DFT results

## ZrHfCaBaO6 in Pmmm, using the BaPbHfZrO6 cell parameters
GGA-PBE results
remark: doubtful
orientationally averaged effective hole mass (harmonic average): 1.278 m_e

## AgCu2In intermetallic in P3m1
MACE-MPA-0 (machine-learned potential) results
remark: without LO-TO splitting
ω_max(Γ): 206 cm⁻¹

## potassium copper oxide KCuO in I4/mmm
GGA-PBEsol results
a: 9.211 Å
length of lattice vector c: 5.474 Å
density ρ: 3.393 g/cm^3
mean nearest-neighbour distance: 2.108 Å
lab value: a = 9.35, c = 5.44 Å (diffraction); KCuO (KAgO type, I-4m2): density 3.27 g/cm³ (directly measured density)

## tungsten manganese oxide WMnO4 in Cmmm
SevenNet-0 (machine-learned potential) results
incompressibility: 121 GPa
lab value: WMnO4 (P2/c): bulk modulus 131 GPa (single crystal, high-pressure single-crystal diffraction of Macavei and Schulz)

## vanadium tin selenide VSnSe4 in P-3m1
PBE+D3(BJ) results
a: 3.648 Å
length of lattice vector c: 11.63 Å
density ρ: 6.013 g/cm^3
mean nearest-neighbour distance: 2.612 Å
shortest Se–neighbor distance in the first coordination shell: 2.545 Å
d_max from Se to its first coordination shell: 2.679 Å

## Li2PbGa in P4/mmm
GGA-PBE results
calculated band gap: 0.00 eV

## indium gold oxide InAuO in Cmme, at p = 6 GPa
PET-OMat-S (machine-learned potential) results
remark: doubtful: it relaxed to a cell whose proportions differ from the given one's by over 8%
volume per atom: 18.8 Å³/atom

## In3PAs2 in Imm2
GGA-PBEsol results
volume per atom: 27.3 Å³/atom

## NiFe2O4 in Fd-3m, at 5 GPa
GGA-PBEsol results
volume per atom: 9.1 Å³/atom

## Sc2Os2O7 in Fd-3m
SCAN results
calculated band gap: 0.00 eV

## Fe3PtPdNi intermetallic in Amm2, -1.6% strain applied along the [100] axis
SevenNet-0 (machine-learned potential) results
strain energy: 1.701 meV per atom
σ (uniaxial, tension positive): -2.690 GPa

## Li2PdO2 in Immm, -2.25% uniaxial strain along [010]
GW (G0W0@PBEsol) results
calculated band gap: 2.91 eV

## In2PAs in R3m
SevenNet-0 (machine-learned potential) results
C44: 19.97 GPa
Voigt-Reuss-Hill Poisson ratio ν_VRH: 0.305
Vickers hardness (empirical model): 3.358 GPa
aggregate compressional wave velocity VP: 3.986 km s⁻¹
transverse elastic wave velocity in the polycrystal: 2.111 km s⁻¹
θD^el: 231.6 K

## AlGaB2N4 in P3m1
GGA-PBEsol results
a: 2.855 Å
length of lattice vector c: 18.95 Å
density ρ: 4.328 g/cm^3
mean nearest-neighbour distance: 1.674 Å
shortest Al–neighbor distance in the first coordination shell: 1.805 Å
d_max from Al to its first coordination shell: 1.891 Å

## HgCdBr2I2 in Pmm2
PBE+D3(BJ) results
remark: without LO-TO splitting
ω_max(Γ): 173 cm⁻¹

## lanthanum yttrium sulfide LaYS3 in P3m1
SCAN results
remark: doubtful: it includes the strain energy of another functional's geometry
ΔHf: -2.38 eV/atom

## Al3InP2Sb2 in Pm
GGA-PBE results
volume per atom: 26.3 Å³/atom

## tantalum niobium oxide TaNbO5 in Pmn21, +3% strain applied along the [001] axis
GGA-PBE results
calculated minimum direct band gap: 2.681 eV

## SiPCl in P1, +1.6% uniaxial strain along [001]
r2SCAN+D3(BJ) results
orientationally averaged effective hole mass (harmonic average): 0.413 m_e
strain energy: 1.569 meV per atom
σ (uniaxial, tension positive): 1.372 GPa

## InGa3Al2N6 in P3m1
PET-OMAD-S (machine-learned potential) results
ΔHf: -0.76 eV/atom

## Al2In4N3Sb3 in Cm
r²SCAN results
density ρ: 5.628 g/cm^3
mean nearest-neighbour distance: 2.248 Å
a: 14.67 Å
cell parameter along the b axis: 3.289 Å
length of lattice vector c: 11.29 Å
β angle of the conventional unit cell: 94.18 degrees

## yttrium scandium gallium nitride YScGa4N6 in Cm, biaxial ε∥ = +1.6%, (100) plane
r²SCAN results
orientationally averaged effective hole mass (harmonic average): 1.304 m_e
strain energy: 4.523 meV per atom
average in-plane stress (tensile positive): 3.668 GPa

## LaIr3GeSi in P-6m2
GGA-PBEsol results
volume per atom: 17.0 Å³/atom

## Sb2Te3 in R-3m, +4.5% uniaxial strain along [11-20], other dimensions held
PBE+D3(BJ) results
lowest ω_opt(Γ) (< 0 if imaginary): 45.79 cm⁻¹

## scandium gallium nitride ScGaN2 in R-3m, +0.75% strain applied along the [0001] axis
GGA-PBE results
volume per atom: 10.7 Å³/atom

## strontium scandium bismuth oxide Sr2ScBiO6 in P4/mmm
GGA-PBE results
volume per atom: 14.8 Å³/atom

## KScZr2O6 in Amm2
SevenNet-0 (machine-learned potential) results
ΔHf: -3.02 eV/atom

## rock-salt LaP, biaxial ε∥ = +1.2%, (001) plane
GGA-PBE results
remark: without LO-TO splitting
ω_max(Γ): 167 cm⁻¹

## Ti4CoAl7 in Pmmm
WC results
remark: not the ground state
calculated band gap: 0.00 eV

## sodium lithium hydride NaLiH2 in P4/mmm, biaxial ε∥ = -1%, (001) plane
GW (G0W0@PBE) results
calculated minimum direct band gap: 6.051 eV

## rock-salt NaI, biaxial ε∥ = -1.2%, (001) plane
DFT-LDA results
volume per atom: 30.2 Å³/atom
lab value: unstrained NaI (Fm-3m): volume 33.90 Å³/atom (diffraction)

## titanium silicide TiSi in Cmmm
r²SCAN results
incompressibility: 140 GPa